Simulation summary

Rh4SiAs (R-3m) | r²SCAN+rVV10 | density of states within about 0.2 eV of the Fermi level: 0.465 states/eV per atom
antifluorite dimagnesium stannide, on the lattice of Mg2Pb | AM05 (remark: doubtful) | density of states within about 0.2 eV of the Fermi level: 0.103 states/eV per atom
TaVSe4 (P-6m2), -3% biaxial strain in the (0001) plane | GGA-PBE | density of states within about 0.2 eV of the Fermi level: 0.601 states/eV per atom | spin polarisation near the Fermi level: -9.32 % | largest spin moment on one atom: 1.167 μB
MoTiN2 (P-6m2), -1% biaxial strain in the (0001) plane | r²SCAN | density of states within about 0.2 eV of the Fermi level: 0.486 states/eV per atom | energy relative to the unstrained cell: 2.406 meV/atom | mean in-plane stress, positive in tension: -4.122 GPa
Cu5Co3 (P-6m2), at 12 GPa | GGA-PBE | density of states within about 0.2 eV of the Fermi level: 1.124 states/eV per atom | spin polarisation near the Fermi level: -73.26 % | largest spin moment on one atom: 1.570 μB
VCoSe4 (Cmmm), at 7.5 GPa | LDA | density of states within about 0.2 eV of the Fermi level: 0.703 states/eV per atom
WInO2 (R-3m) | GGA-PBEsol | density of states within about 0.2 eV of the Fermi level: 0.387 states/eV per atom
hcp Ag (P63/mmc), -1.5% biaxial strain in the (0001) plane | GGA-PBEsol | density of states within about 0.2 eV of the Fermi level: 0.289 states/eV per atom | mean Fermi velocity: 13.06 10⁵ m/s | mean in-plane stress, positive in tension: -3.324 GPa
Ti2ZrHf2N5 (R3m), -0.75% biaxial strain in the (0001) plane | LDA | density of states within about 0.2 eV of the Fermi level: 0.336 states/eV per atom | energy relative to the unstrained cell: 1.926 meV/atom | mean in-plane stress, positive in tension: -3.937 GPa
HgRu2Si (P4/mmm), +2.4% uniaxial strain along [110] | GGA-PBE | density of states within about 0.2 eV of the Fermi level: 1.075 states/eV per atom | mean Fermi velocity: 3.090 10⁵ m/s
B2NAs (Cm), on the lattice of B2NP | GGA-PBE | density of states within about 0.2 eV of the Fermi level: 0.158 states/eV per atom | mean Fermi velocity: 5.567 10⁵ m/s
Hf2TiC2N (P3m1), on the lattice of Hf2ZrC2N | GGA-PBE | density of states within about 0.2 eV of the Fermi level: 0.235 states/eV per atom | Drude plasma energy (mean over directions): 4.500 eV | Drude plasma energy (in the basal plane): 4.890 eV | Drude plasma energy (along c): 3.596 eV | resistivity times mean free path, ρλ (mean over directions): 15.78 10⁻¹⁶ Ω m² | resistivity times mean free path, ρλ (in the basal plane): 13.37 10⁻¹⁶ Ω m²
SnPbSb2 (P-6m2) | LDA | density of states within about 0.2 eV of the Fermi level: 0.259 states/eV per atom | mean Fermi velocity: 6.779 10⁵ m/s
AuCu3-type Sn3Th, -2% biaxial strain in the (001) plane | GGA-PBEsol | density of states within about 0.2 eV of the Fermi level: 0.692 states/eV per atom | mean Fermi velocity: 5.843 10⁵ m/s | mean in-plane stress, positive in tension: -1.640 GPa
CuVI2F (P2/m), on the lattice of VCuBr2F | LDA | density of states within about 0.2 eV of the Fermi level: 0.627 states/eV per atom | spin polarisation near the Fermi level: 72.69 % | largest spin moment on one atom: 2.389 μB
MoZrN2 (P-3m1), +1% biaxial strain in the (0001) plane | GGA-PBE (remark: doubtful) | density of states within about 0.2 eV of the Fermi level: 0.364 states/eV per atom
moncheite (platinum ditelluride) | rev-vdW-DF2 | density of states within about 0.2 eV of the Fermi level: 0.440 states/eV per atom | Drude plasma energy (mean over directions): 4.576 eV | Drude plasma energy (in the basal plane): 4.706 eV | Drude plasma energy (along c): 4.305 eV | resistivity times mean free path, ρλ (mean over directions): 16.82 10⁻¹⁶ Ω m² | resistivity times mean free path, ρλ (in the basal plane): 16.49 10⁻¹⁶ Ω m²; vs observed: plasma energy = 3.43 eV (in the basal plane, 10 K, Drude-Lorentz fit to infrared conductivity), plasma energy = 3.43 eV (in the basal plane, at 10 K, from infrared reflectivity, on a single crystal)
ZrTe (P-6m2), +1.5% biaxial strain in the (0001) plane | GGA-PBE (remark: doubtful) | density of states within about 0.2 eV of the Fermi level: 0.180 states/eV per atom
VTaTi2Si4 (Pmmm), -1.5% uniaxial strain along [010] | WC | density of states within about 0.2 eV of the Fermi level: 0.563 states/eV per atom
fluorite-type CuAl2 | SCAN | density of states within about 0.2 eV of the Fermi level: 0.268 states/eV per atom | mean Fermi velocity: 11.97 10⁵ m/s
TlInPt (F-43m), on the lattice of PtInAl | GGA-PBEsol | density of states within about 0.2 eV of the Fermi level: 0.340 states/eV per atom | mean Fermi velocity: 12.17 10⁵ m/s
FeMnTi2 (P4/mmm), +1.5% biaxial strain in the (001) plane | PBE+D2 | density of states within about 0.2 eV of the Fermi level: 0.623 states/eV per atom | mean Fermi velocity: 3.878 10⁵ m/s | spin polarisation near the Fermi level: -49.87 % | largest spin moment on one atom: 0.797 μB
NbTiO4 (Cmmm) | WC | density of states within about 0.2 eV of the Fermi level: 0.553 states/eV per atom
SnTiP2I2 (Pm) | PBE+D3(BJ) | density of states within about 0.2 eV of the Fermi level: 0.352 states/eV per atom
Pt2Ni2Ga3Al3 (Pm), -1.5% biaxial strain in the (001) plane | LDA | density of states within about 0.2 eV of the Fermi level: 0.230 states/eV per atom
ZnNi2Fe (Pmmm) | LDA | density of states within about 0.2 eV of the Fermi level: 0.719 states/eV per atom | mean Fermi velocity: 3.496 10⁵ m/s | spin polarisation near the Fermi level: -53.24 % | largest spin moment on one atom: 2.693 μB
YHf2Zr (Pmm2), +3.6% uniaxial strain along [001], other dimensions held | revPBE | density of states within about 0.2 eV of the Fermi level: 0.943 states/eV per atom | mean Fermi velocity: 2.608 10⁵ m/s | energy relative to the unstrained cell: 12.09 meV/atom | uniaxial stress, positive in tension: 4.146 GPa
In2SbAlN4 (I-4), on the lattice of In2GaAlN4 | GGA-PBEsol | density of states within about 0.2 eV of the Fermi level: 0.229 states/eV per atom
NaIn (Fd-3m) | PBE+D3(BJ) | density of states within about 0.2 eV of the Fermi level: 0.223 states/eV per atom | mean Fermi velocity: 7.393 10⁵ m/s
VTiTa3C5 (I4mm), +2.25% uniaxial strain along [001] | SCAN | density of states within about 0.2 eV of the Fermi level: 0.407 states/eV per atom
CoRu (C2/m), +1.5% uniaxial strain along [010] | GGA-PBE | density of states within about 0.2 eV of the Fermi level: 1.289 states/eV per atom | mean Fermi velocity: 3.048 10⁵ m/s | spin polarisation near the Fermi level: 7.15 % | largest spin moment on one atom: 1.041 μB | energy relative to the unstrained cell: 2.521 meV/atom | uniaxial stress, positive in tension: 4.486 GPa
Cu3Pt7 (C2) | LDA (VWN) | density of states within about 0.2 eV of the Fermi level: 1.201 states/eV per atom